DFT results

SnGe4Te5 in I4/mmm
functional: HSE06 hybrid DFT
calculated smallest direct gap: 0.327 eV

CoRu2O4 in Fd-3m
functional: PET-OMat-S (machine-learned potential)
longitudinal speed of sound in a polycrystal: 5.175 km/s
transverse speed of sound in a polycrystal: 1.253 km/s
elastic Debye temperature: 190.1 K

MgZn2O3 (magnesium zinc oxide) in Cm, -2% [010] uniaxial strain
functional: DFT (PBE)
volume: 12 Å³ per atom

Ti4CoAlN2 (titanium cobalt aluminum nitride) in P-6m2, -1.5% [0001] uniaxial strain
functional: WC
density of states within about 0.2 eV of the Fermi level: 0.717 states/eV per atom
energy relative to the unstrained cell: 2.491 meV/atom
uniaxial stress, positive in tension: -4.360 GPa

tetragonal InTe in I4/mcm, at 2 GPa
functional: LDA (VWN)
calculated band gap: 0.0 eV
experiment: InTe (tetragonal TlSe-type, I4/mcm) at ambient pressure: band gap 0.4 eV (77 K, scanning tunnelling spectroscopy)

B-Ta2O5 in C2/c, at 4 GPa
functional: HSE06@PBE
calculated band gap: 5.1 eV
experiment: Ta2O5 (phase not stated): band gap 4.0 eV (n-type)

TaCrTiC (tantalum chromium titanium carbide) in P-3m1, P = 15 GPa
functional: DFT-LDA
density of states within about 0.2 eV of the Fermi level: 0.971 states/eV per atom

Al4Zr2C5 (aluminum zirconium carbide) in R-3m, +0.75% equibiaxial strain in (0001)
functional: PET-MAD-S 1.6 (machine-learned potential)
energy relative to the unstrained cell: 1.877 meV/atom
mean in-plane stress, positive in tension: 3.281 GPa

cubic BaTiO3 in Pm-3m
functional: DFT-LDA
lattice constant a: 3.946 Å
density: 6.301 g/cm³
mean distance to the nearest neighbour: 2.137 Å
shortest distance from O to its first shell of neighbours: 1.973 Å
longest distance from O to its first shell of neighbours: 1.973 Å
experiment: a = 3.98 Å (E2_1 (perovskite type)), density 6 g/cm³ (cubic perovskite, approximate)

ZrCrN2 in P4/mmm
functional: DFT (PBEsol)
net moment: 0.7 μB per atom

ScAlN2 in P4/mmm
functional: DFT (PBEsol)
calculated smallest direct gap: 0.652 eV

Ga5Al2P2As5 in R3m
functional: GFN1-xTB (tight binding)
lowest optical phonon at the zone centre (negative if imaginary): 31.02 cm⁻¹

Au2CoIn intermetallic in P3m1
functional: SevenNet-l3i5 (machine-learned potential)
lowest optical phonon at the zone centre (negative if imaginary): 33.49 cm⁻¹

Nb4VN5 in P-6m2, -1% biaxial strain in the (0001) plane
functional: DFT (PBE)
density of states within about 0.2 eV of the Fermi level: 0.128 states/eV per atom

InGa3Al2P2As4 in P1
functional: DFT (PBE)
calculated band gap: 1.0 eV

TaNbTiSi6 (tantalum niobium titanium silicide) in P2
functional: DFT (PBE)
density: 6.227 g/cm³
mean distance to the nearest neighbour: 2.575 Å
lattice constant a: 4.772 Å
lattice constant b: 6.605 Å
lattice constant c: 4.784 Å
β of the conventional cell: 119.9 °